{"formula": "Sr3CaO4", "sg": "Pm-3m", "xc": "PBE+D3", "remark": "doubtful: it includes the strain energy of another functional's geometry", "E_f [eV per atom]": -2.85}
{"formula": "InGaN2", "sg": "P-4m2", "xc": "revPBE", "E_f [eV per atom]": -0.13}
{"formula": "LaGa2", "sg": "P6/mmm, #191", "experimental value": "formation enthalpy = -207 kJ/mol (298.15 K, liquid gallium solution calorimetry)", "xc": "PW91", "E_f [eV per atom]": -0.70}
{"formula": "In2GaP2As", "sg": "I-4m2, #119", "xc": "PBEsol", "E_f [eV per atom]": -0.23}
{"formula": "LiAlSi", "sg": "P4/nmm, #129", "xc": "PBEsol", "E_f [eV per atom]": -0.15}
{"formula": "Zn2AuGe", "sg": "F-43m, #216", "xc": "PET-OMat-S (machine-learned potential)", "E_f [eV per atom]": 0.08}
{"formula": "NaO3Br", "sg": "R3m, #160", "experimental value": "NaO3Br (P213): formation enthalpy = -334.1 kJ/mol (298.15 K, National Bureau of Standards evaluation of thermochemical measurements)", "xc": "PBEsol", "E_f [eV per atom]": -0.66}
{"formula": "SrCaZnN2", "sg": "Cmcm, #63", "xc": "LDA", "E_f [eV per atom]": -0.87}
{"formula": "BeZnS2", "sg": "P-4m2, #115", "xc": "PET-OMat-S (machine-learned potential)", "E_f [eV per atom]": -0.92}
{"formula": "AlB2-type HfB2", "sg": "P6/mmm", "experimental value": "formation enthalpy = -328.5 kJ/mol (298 K, fluorine bomb calorimetry)", "xc": "PW91", "E_f [eV per atom]": -1.00}
{"formula": "TiNbAl2", "sg": "I-4m2", "xc": "r²SCAN", "E_f [eV per atom]": -0.38}
{"formula": "BGaAl2N4", "sg": "I-4, #82", "xc": "PET-OMat-S (machine-learned potential)", "E_f [eV per atom]": -1.00}